* RuCo$_{2}$PtSi$_{8}$ (No. 47): DFT-PBE (remark: doubtful: it includes the strain energy of another functional's geometry) formation energy per atom -0.36 eV/atom
* hexagonal H$_{4}$NF: revPBE+D3(BJ) calculated lowest direct bandgap 6.752 eV
* W$_{2}$Mo$_{2}$Ge$_{3}$Si$_{5}$ (No. 6): MACE-MPA-0 (machine-learned potential) polycrystalline shear modulus in the Voigt-Reuss-Hill approximation 165.1 GPa, modulus of elasticity (Hill average) 398.5 GPa
* Fe$_{3}$N$_{4}$ (No. 227): AM05 calculated energy gap 0.00 eV
* MoPtSe$_{4}$ (No. 187): DFT (LDA) formation energy per atom -0.30 eV/atom
* WTeO3Se3 (Cmm2): DFT (LDA) volume 25.2 Å³/atom
* wurtzite BeTe: DFT-PBE (remark: without LO-TO splitting) highest Γ-point phonon frequency 494 cm-1; vs experiment: BeTe (F-43m): highest zone-centre phonon 461 cm⁻¹ (film, Raman scattering)
* HfVSe$_{4}$ (No. 65): PET-OMat-S (machine-learned potential) formation energy per atom -0.83 eV/atom
* TlReS4 (I41/amd), at 3 GPa: DFT-PBE lattice constant a 6.395 Å, cell parameter along the c axis 16.07 Å, theoretical density 5.243 g/cc, average nearest-neighbor distance 2.309 Å, smallest first-neighbour distance of sulfur 2.143 Å, distance from sulfur to the furthest atom in its first coordination sphere 2.143 Å
* Ba$_{2}$ZrSnO$_{6}$ (No. 225): SevenNet-0 (machine-learned potential) formation energy per atom -2.78 eV/atom
* TaSSe (P-3m1), P-3m1 order with 25% unlike pairs: DFT-PBE (remark: doubtful: it includes the strain energy of another functional's geometry) formation energy per atom -0.92 eV/atom
* HfZrTiN$_{3}$ (No. 156), -0.75% biaxial strain parallel to (0001): DFT-PBE volume 11.1 Å³/atom